First-principles data

Crystal & Space group & Case & Functional & Remark & Volume [Å³ per atom] & measured \\
\hline
tetragonal NbSF$_{2}$ & P4/mmm, No. 123 & -3% biaxial strain in the (001) plane & SevenNet-l3i5 (machine-learned potential) & - & 19.2 & - \\
IrCo2NiAl4 & Pmmm & -2.25% biaxial strain in the (001) plane & MACE-MPA-0 (machine-learned potential) & - & 12.1 & - \\
orthorhombic zirconium diantimonide & Fddd, No. 70 & -2.25% biaxial strain in the (100) plane & MACE-MPA-0 (machine-learned potential) & - & 22.4 & unstrained ZrSb2 (Pnnm): volume 24.13 Å³/atom (diffraction) \\
monoclinic Nb-W-Mo compound NbWMo$_{2}$ & P2/m, No. 10 & +2% biaxial strain in the (001) plane & PET-OMat-S (machine-learned potential) & - & 16.8 & - \\
orthorhombic strontium lead titanium oxide (SrPbTi$_{2}$O$_{6}$) & Pmm2, No. 25 & - & SevenNet-0 (machine-learned potential) & doubtful: it relaxed to a cell whose proportions differ from the given one's by over 8% & 14.0 & - \\
tetragonal lanthanum scandium aluminum oxide (La$_{2}$ScAlO$_{6}$) & I4/m, No. 87 & +2% biaxial strain in the (001) plane & MACE-MPA-0 (machine-learned potential) & - & 12.5 & - \\
tetragonal yttrium nickel borocarbide & I4/mmm, No. 139 & - & MACE-MPA-0 (machine-learned potential) & - & 10.8 & - \\
hexagonal ordered Ni$_{2}$Si$_{0.25}$Ge$_{0.75}$ & P-6m2, No. 187 & - & PET-OMat-S (machine-learned potential) & - & 11.6 & - \\
tetragonal barium titanium tantalum oxide (Ba$_{2}$TiTaO$_{6}$) & P4/mmm, No. 123 & - & r2SCAN meta-GGA & - & 13.3 & - \\
tetragonal ordered W$_{0.75}$Mo$_{0.25}$O$_{3}$ & P4, No. 75 & -2% biaxial strain in the (001) plane & GGA-PBEsol & - & 13.1 & - \\
1T-tin diselenide & - & - & DFT-LDA & - & 24.5 & volume 25.73 Å³/atom (diffraction) \\
one-dimensional long-period superstructure PdCu3 & P4/mmm & at 4.5 GPa & PET-OMat-S (machine-learned potential) & - & 12.4 & PdCu3 (P4mm) at ambient pressure: volume 12.61 Å³/atom (diffraction) \\
rhombohedral GeBiSbSe$_{4}$ & R3m, No. 160 & -0.75% biaxial strain in the (0001) plane & DFT-LDA & - & 23.5 & - \\
orthorhombic W-Ag compound W$_{4}$Ag$_{3}$ & Fmm2, No. 42 & -3% uniaxial strain along [001] & GGA-PBE & - & 16.5 & - \\
rhombohedral NbBSn$_{2}$ & R3m, No. 160 & - & GGA-PBEsol & - & 18.6 & - \\
NaSc2LiO4 & C2/m & - & SevenNet-0 (machine-learned potential) & - & 11.3 & - \\
rhombohedral ordered Si$_{0.5}$Ge$_{0.5}$ & R-3m, No. 166 & - & PET-OMAD-S (machine-learned potential) & - & 21.2 & - \\
orthorhombic Zr$_{3}$Si$_{5}$Ge$_{8}$ & Pmm2, No. 25 & - & GGA-PBE & - & 23.9 & - \\
tetragonal Si$_{2}$CGe & P-4m2, No. 115 & - & PET-OMat-S (machine-learned potential) & - & 15.4 & - \\
tetragonal Ta-Ag compound TaAg$_{2}$ & I4/mmm, No. 139 & at 9 GPa & PET-OMat-S (machine-learned potential) & - & 16.6 & - \\
hexagonal La$_{4}$P$_{2}$S$_{3}$ & P-6m2, No. 187 & - & MACE-MPA-0 (machine-learned potential) & - & 28.9 & - \\
15R-ZnS & R3m & -2.4% uniaxial strain along [11-20] & Stillinger-Weber (force field) & - & 19.6 & unstrained ZnS (15-layer polytype, R3m): volume 19.85 Å³/atom (diffraction) \\
GaSb & I-4m2 & -2.25% uniaxial strain along [110] & PET-MAD-S 1.6 (machine-learned potential) & - & 23.2 & - \\
tetragonal barium calcium hafnium oxide (BaCaHf$_{2}$O$_{6}$) & P4/mmm, No. 123 & at 10 GPa & SevenNet-0 (machine-learned potential) & - & 13.6 & - \\